SnGa4Sb2Te in I-4 / r2SCAN+rVV10 / volumetric mass density: 5.51 g cm⁻³ / E_hull (compound itself excluded from the hull): 26 meV/atom / cohesive energy of the solid: 3.14 eV per atom
B20 TcSi / r²SCAN / volumetric mass density: 7.84 g cm⁻³ / E_hull (compound itself excluded from the hull): -17 meV/atom / cohesive energy of the solid: 5.99 eV per atom / DOS at EF: 0.68 per eV per atom [experiment: density 7.848 g/cm³ (X-ray)]
ZrMgN2 in I41/amd / derived from a search for surface states (r2SCAN) (remark: may differ on a face or cut of like energy) / semi-local surface gap normalised to the bulk value, Eg,surf/Eg,bulk: 63 %
Ag5Ba in P6/mmm / r2SCAN+rVV10 / volume: 22 Å3/atom [experiment: volume 22.42 Å³/atom (diffraction)]
Zn3Te2Se in Imm2, (010) slab / r²SCAN / γ_surf: 0.3 J/m^2
Ni2PuSi2 in I4/mmm / r2SCAN+rVV10 / largest atomic magnetic moment: 4.77 μB / magnetic polarization J: 0.00 T / absolute DOS spin polarization at EF: 0.00 % / energy by which FM order is favored over the best competing order: -53 meV per magnetic atom
Y5TeSe4 in C2/m / r2SCAN+rVV10 / incompressibility: 82 GPa
N2S3O in Cc / r2SCAN+rVV10 / volume: 18 Å3/atom